Compound  Space group  Case  Functional  Remark  Result  measured
SnAl6ZnN8  Pm  -  SevenNet-l3i5 (machine-learned potential)  without LO-TO splitting  ω_max(Γ) 754 1/cm  -
MgCaO2  Pmn21  -  HSE06  -  calculated Eg 4.58 eV  -
rock salt RbH  -  under biaxial strain of -0.75% in the (001) plane  GGA-PBEsol  without LO-TO splitting  ω_max(Γ) 460 1/cm  -
HfMgSb2  R-3m  with the lattice vectors of MgHfBi2  LDA  -  ⟨dNN⟩ 2.940 Å; ⟨d⟩ from the Sb site to its 6 NNs 2.962 Å  -
PbAu2PSb  Amm2  under biaxial strain of +3% in the (001) plane  WC  -  electronic DOS in a window of about ±0.2 eV centered on the Fermi energy 0.434 states/eV per atom  -
TiSnBa2O6  P4/mmm  -  GGA-PBEsol  -  frequency of the lowest Γ-point optical mode (negative values denote imaginary frequencies) -249.9 1/cm; average high-frequency dielectric constant 5.515  -
HfTiS6  -  sheet, +1% biaxial strain in its plane  GGA-PBEsol  -  electron effective mass 0.57 m_0  -
MgSn5O6  P3m1  -  BLYP  doubtful: it includes the strain energy of another functional's geometry  heat of formation -1.24 eV atom⁻¹  -
Pb3S2Se  I4/mmm  under biaxial strain of -1% in the (001) plane  GGA-PBEsol  -  unit cell dimension a 4.183 Å; length of lattice vector c 17.94 Å; mass density 8.091 g/cm³; ⟨dNN⟩ 2.943 Å; min. Se–1NN distance 2.958 Å; longest Se–neighbour distance in the first coordination sphere 3.047 Å  -
Sc2InN3  Immm  with the lattice vectors of YSc2N3  GGA-PBEsol  -  calculated Eg 1.05 eV  -
SiBr4  P2_1/c  -1.5% [001] uniaxial strain  LDA  -  electron effective mass 0.65 m_0  -
hexagonal La2O3  P-3m1  under biaxial strain of -0.75% in the (10-10) plane  GGA-PBEsol  -  strain energy Es 0.799 meV atom⁻¹; mean in-plane stress (negative in compression) -0.967 GPa  -
ZnCdMg6Se8  C2/m  -  MACE-MPA-0 (machine-learned potential)  -  bulk modulus 62 GPa  -
2H-WSe2  P6_3/mmc  under biaxial strain of -2% in the (0001) plane  r²SCAN+rVV10  -  calculated minimum direct band gap 1.893 eV  unstrained WSe2 (2H, P63/mmc): smallest direct gap = 1.78 eV (single crystal, 117 K, A exciton series limit, n = 2 to 5, thickness above 200 nm, exciton absorption series)
Ti2SiGe  Pmmm  -  LDA  -  electronic DOS in a window of about ±0.2 eV centered on the Fermi energy 0.573 states/eV per atom  -
ZrCdO3  R3c  -  GGA-PBEsol  -  calculated minimum direct band gap 2.566 eV  -
ordered Ge0.75Si1.25C  Pm  P = 10 GPa  LDA  -  volume 12.2 Å³/atom  -
Al2GaInS6  P-3m1  -  LDA  -  electron effective mass 0.41 m_0  -
ilmenite BiNaO3  R-3  -  HSE06@PBE  -  calculated Eg 2.40 eV  band gap = 2.6 eV
CdK4AsP  R3m  -  GGA-PBEsol  -  frequency of the lowest Γ-point optical mode (negative values denote imaginary frequencies) 43.87 1/cm  -
SrCo4B  Pnma  -  GGA-PBE  -  net spin moment 0.70 μ_B/atom  -
Sn2HfBa3O9  P4/mmm  +0.5% [110] uniaxial strain  GGA-PBEsol  -  average lateral strain -0.121 %  -
ordered HgS0.5Se0.5  R3m  with the lattice vectors of Cd2SSe  MACE-MPA-0 (machine-learned potential)  -  frequency of the lowest Γ-point optical mode (negative values denote imaginary frequencies) 20.57 1/cm  -
FeB-type TiSi  -  +3% [010] uniaxial strain  r²SCAN  without LO-TO splitting  ω_max(Γ) 440 1/cm  -
Re2SSe2Te  P3m1  -  rVV10  -  heat of formation -0.02 eV atom⁻¹  -
GaAlB2N4  P-6m2  at 2 GPa  PBE0@PBE  -  calculated minimum direct band gap 4.780 eV  -
BiSbSe2I2  P2_1/m  -  MACE-MPA-0 (machine-learned potential)  doubtful: it includes the strain energy of another functional's geometry  heat of formation -0.43 eV atom⁻¹  -
InSc2  P6_3/mmc  +1% biaxial strain parallel to (11-20), zero out-of-plane strain  GGA-PBEsol  -  calculated Eg 0.00 eV  -
Al2InB3N6  Amm2  -  HSE06@PBE  -  calculated Eg 2.98 eV  -
W3ZrSi4  Pmm2  +1% [010] uniaxial strain  GGA-PBEsol  -  longest W–neighbour distance in the first coordination sphere 2.666 Å; average lateral strain -0.495 %  -
NiCoRu  Cm  under biaxial strain of -1.2% in the (100) plane  GGA-PBEsol  -  net spin moment 0.57 μ_B/atom  -
AlGa2P3  I-4m2  -  GGA-PBE  -  volume 21.2 Å³/atom  -